{"formula": "La4AuGa12", "sg": "Im-3m, #229", "case": "197Au Mössbauer spectrum", "xc": "r²SCAN", "electric quadrupole splitting at the gold nucleus [mm/s]": 0.00}
{"formula": "Ca3Pt3Cu", "sg": "Cmcm, #63", "xc": "r²SCAN", "average Bader volume of Ca [Å³]": 14.0, "average Bader volume of Pt [Å³]": 29.8, "average Bader volume of Cu [Å³]": 17.8}
{"formula": "Na2SmBiSe4", "sg": "P2/m, #10", "xc": "r²SCAN+rVV10 shifted to the HSE06 gap", "remark": "4f levels left out", "calculated offset of the absorption onset above the band gap [eV]": 0.45, "absorption threshold for vertical transitions at α = 10 μm⁻¹ [eV]": 3.11, "α at 589 nm (direct transitions only) [per μm]": 0.00, "photovoltaic efficiency limit of a 0.5 μm film from direct optical transitions [%]": 8.9}
{"formula": "SrCaTe2", "sg": "P4/mmm", "xc": "r²SCAN+rVV10", "electron mass m* in the basal (ab) plane [m0]": 0.37, "m_e*[001] [m0]": 0.36}
{"formula": "Ba3GaS4Br", "sg": "Pnma", "xc": "r²SCAN+rVV10", "volume per atom [Å3/atom]": 28.0, "lab value": "volume = 27.56 Å³/atom (153 K, diffraction)"}
{"formula": "MnPd3O8", "sg": "R-3m, #166", "xc": "r²SCAN", "total magnetic moment per atom [μ_B/atom]": 0.00}
{"formula": "Cu2CrTi3S8", "sg": "R-3m", "xc": "HSE", "calculated VBM–CBM gap [eV]": 0.00}
{"formula": "Ca4Al3CrSiBO14", "sg": "P1, #1", "xc": "r²SCAN+U", "compression modulus [GPa]": 110}
{"formula": "Mg6NiAu5", "sg": "Cmmm, #65", "xc": "r²SCAN", "⟨ε_2^inter⟩ (800–2500 nm)": 27}
{"formula": "LaAg2O4", "sg": "C2/c, #15", "xc": "r²SCAN", "average Bader volume of Ag [Å³]": 14.7, "average Bader volume of La [Å³]": 17.7, "average Bader volume of O [Å³]": 12.4}
{"formula": "Au3InSb", "sg": "Cmcm", "xc": "r²SCAN", "gold 5d density of states at the Fermi energy per eV per gold atom": 0.078, "indium 5s density of states at the Fermi energy per eV per indium atom": 0.11, "indium 5p density of states at the Fermi energy per eV per indium atom": 0.31, "antimony 5s density of states at the Fermi energy per eV per antimony atom": 0.050, "antimony 5p density of states at the Fermi energy per eV per antimony atom": 0.46}
{"formula": "Ca4AuSnN2", "sg": "Amm2, #38", "xc": "r²SCAN", "calculated band-gap energy (incl. SOC) [eV]": 0.00}
{"formula": "Sc2CoRh", "sg": "P4/mmm, #123", "xc": "r²SCAN", "magnitude of C_Q(Co) [MHz]": 3.72, "max. NQR freq. (Co) [MHz]": 0.798, "principal EFG component V_zz at the Rh site [×10²¹ V/m²]": 0.75, "Rh quadrupolar asymmetry parameter η_Q": 0.00}
{"formula": "Ca2ZnRhO6", "sg": "C2/m, #12", "xc": "HSE", "calculated direct gap E_g^dir [eV]": 1.30}
{"formula": "C21H16OS", "sg": "P-1, #2", "xc": "r²SCAN+rVV10", "number of electrons in occupied 2p states per C atom": 2.8, "occupied C 2p band center relative to the valence band maximum [eV]": -5.06, "number of electrons in occupied 1s states per H atom": 0.7, "occupied H 1s band center relative to the valence band maximum [eV]": -6.06, "number of electrons in occupied 2p states per O atom": 4.1, "occupied O 2p band center relative to the valence band maximum [eV]": -5.86}
{"formula": "Ba2Pd6BSb", "sg": "R-3m, #166", "xc": "r²SCAN", "ΔE_f [eV per atom]": -0.62}
{"formula": "BaRh2In2", "sg": "P4/nmm", "xc": "r²SCAN", "maximum ρλ over the transport axes [×10⁻¹⁶ Ω m²]": 54.1}
{"formula": "MgPd2Pt5", "sg": "I4/mmm, #139", "xc": "r²SCAN", "elastic constant C11 [GPa]": 290, "elastic constant C12 [GPa]": 193, "elastic constant C13 [GPa]": 172, "elastic constant C33 [GPa]": 292, "elastic constant C44 [GPa]": 90.9, "elastic constant C66 [GPa]": 114}
{"formula": "NbVP", "sg": "P-62m, #189", "xc": "r²SCAN", "compression modulus [GPa]": 227}
{"formula": "Ca9Bi3N2", "sg": "P-3m1, #164", "xc": "r²SCAN+rVV10", "remark": "metallic, and in good metals electrons carry most of the heat", "K/G": 1.36, "speed of longitudinal sound waves [km/s]": 4.41, "transverse wave speed c_T [km/s]": 2.69, "average elastic wave velocity v_m [km/s]": 2.97, "Debye temperature T_D [K]": 300, "theoretical minimum κ_L [W/(m·K)]": 0.63}
{"formula": "PdSbO4", "sg": "P2/c", "xc": "r²SCAN shifted to the HSE06 gap", "n at 589 nm along the indicatrix axis 33° from the crystallographic c axis": 3.40, "real part of the refractive index for E ∥ b at 589 nm": 3.38, "index of refraction at 29° to the a-axis for a wavelength of 589 nm": 4.99}
{"formula": "Mg2Si", "sg": "Pnma", "xc": "r²SCAN", "elastic constant C11 [GPa]": 111, "elastic constant C12 [GPa]": 25.7, "elastic constant C13 [GPa]": 25.6, "elastic constant C22 [GPa]": 124, "elastic constant C23 [GPa]": 32.9, "elastic constant C33 [GPa]": 139}
{"formula": "Mg2AgGa9", "sg": "P4/mmm, #123", "xc": "r²SCAN", "density of states at the Fermi energy [per eV per atom]": 0.29}
{"formula": "TiIBr", "sg": "Pmn2_1, #31", "xc": "r²SCAN+U+rVV10", "hole mass along the b-axis [m0]": 4.3, "m_h* along a [m0]": 4.5}